Task: estimate the DFT (r2SCAN) result for Fe3CoPd2Ni6 (P4mm) (+1% biaxial strain in the (110) plane).
Answer: volume 11.9 Å³ per atom

Q: What does PET-OMat-S (machine-learned potential) give for Fe₃Se₄ (C2/m) (-1% uniaxial strain along [100])?
A: The volume is 16.4 Å³ per atom.
Measurements on unstrained Fe3Se4 (C2/m) find a volume of 17.70 Å³/atom (diffraction).

Q: What does DFT (PBEsol) give for AgCNS (C2/c) (remark: doubtful: it relaxed to a cell whose proportions differ from the given one's by over 8%)?
A: The volume is 17.3 Å³ per atom.
In the lab, it shows a volume of 18.00 Å³/atom (293 K, diffraction).

Task: estimate the MACE-MPA-0 (machine-learned potential) result for SnIn₂MgO₆ (P6̄m2).
Answer: volume 13.2 Å³ per atom

Task: estimate the MEAM (force field) result for Co₇Fe₂Mn₅ (P4/mmm).
Answer: volume 11.5 Å³ per atom

Q: What does MACE-MPA-0 (machine-learned potential) give for Cu₅Fe₃ (P2/m) (at 4 GPa)?
A: The volume is 11.7 Å³ per atom.

Q: What does DFT (r2SCAN) give for CuSbS (Pmn21)?
A: The volume is 19.6 Å³ per atom.

Q: What does hybrid DFT (HSE06) give for ordered Ag₂ZnSn₀.₅Si₀.₅O₄ (P1) (-2.4% biaxial strain in the (100) plane)?
A: The volume is 13.9 Å³ per atom.

Q: What does DFT (PBEsol) give for PtTl2F6 (P-3m1) (+3% uniaxial strain along [1-100])?
A: The volume is 16.2 Å³ per atom.

Q: What does DFT (PBEsol) give for Cu₅PtCo (Cm) (+2% biaxial strain in the (001) plane)?
A: The volume is 12.1 Å³ per atom.

Task: estimate the EAM (force field) result for Ni₃PtFe₄ (C2/m).
Answer: volume 11.5 Å³ per atom

Q: What does hybrid DFT (HSE06) give for IrCuMo₄WTa (Pmm2) (+2% biaxial strain in the (010) plane)?
A: The volume is 15.6 Å³ per atom.